## CsSrBr3 in Pnma
r2SCAN+rVV10 results
calculated least direct gap: 5.29 eV

## BaSbO2Cl in Cmcm
DFT-r2SCAN results
calculated least direct gap: 3.35 eV

## Cs2NiMnF6 in R-3m
DFT-r2SCAN results
calculated least direct gap: 2.48 eV

## Br1 Hg1 I1 in P2_1/m
r2SCAN+D4 results
calculated least direct gap: 2.34 eV
observed: Br1 Hg1 I1 (alloy, Cmc21): band gap 2.7 eV (approximate absorption edge from UV-vis diffuse reflectance)